Computed values

1. Ti₂Co₃Ir₃ (R3̄m): r²SCAN volume 12.9 Å^3/atom
2. CdZn₃S₄ (Pmn2₁): r²SCAN volume 20.9 Å^3/atom
3. NaMoF₆ (Fm3̄m): GGA-PBEsol volume 18.2 Å^3/atom; vs experimental value: volume 17.19 Å³/atom (diffraction)
4. Ag₄Al₃ (R3̄m): DFT-LDA volume 16.0 Å^3/atom
5. Na₃YCl₆ (R3̄): HSE volume 27.0 Å^3/atom; vs experimental value: Na3YCl6 (P21/c): volume 25.23 Å³/atom (293 K, diffraction)
6. MgC₂ (P4₂/mnm): PET-OMAD-S (machine-learned potential) volume 12.6 Å^3/atom
7. Ba₃Al₂GeSi (Imm2): PET-MAD-S 1.6 (machine-learned potential) volume 31.7 Å^3/atom
8. In5P4Sb (Cm): SevenNet-0 (machine-learned potential) volume 28.2 Å^3/atom
9. Nb₃V₂W₃ (Cmmm): rMS-RPBEl volume 15.9 Å^3/atom
10. SrIrZn2 (R-3m): SevenNet-0 (machine-learned potential) volume 21.0 Å^3/atom
11. HgZn₂Te₃ (Imm2): r²SCAN volume 30.7 Å^3/atom
12. V₁₂AlSn₃ (Fm3̄): HISS volume 14.4 Å^3/atom
13. LaYZn2In2 (P-3m1): PET-MAD-S 1.6 (machine-learned potential) volume 24.0 Å^3/atom
14. Ni₆Co₅Pt (Pm): PET-OMat-S (machine-learned potential) volume 11.3 Å^3/atom
15. Bi₂As₂Se₃O₄ (Amm2): r²SCAN volume 18.6 Å^3/atom
16. Y₃CBi (P4/mbm): GGA-PBEsol volume 23.0 Å^3/atom
17. NbC₂ (P6₃/mmc): GGA-PBEsol volume 9.0 Å^3/atom
18. SnGeTa₂O₆ (C2): r²SCAN volume 16.2 Å^3/atom
19. AgInSn (R3m): r²SCAN volume 23.7 Å^3/atom
20. Lu5ScSe4S4 (P1): MACE-MPA-0 (machine-learned potential) volume 23.7 Å^3/atom
21. Ir₂S₃ (Pbcn): PET-OMAD-S (machine-learned potential) volume 15.5 Å^3/atom
22. Zn₃CdSe₄ (Amm2): vdW-DF-cx volume 26.0 Å^3/atom
23. MgPd₄Sn₂ (R3̄m): r2SCAN+SOC volume 18.0 Å^3/atom
24. Ti₅CrRh₄ (P4/mmm): MACE-MPA-0 (machine-learned potential) volume 14.7 Å^3/atom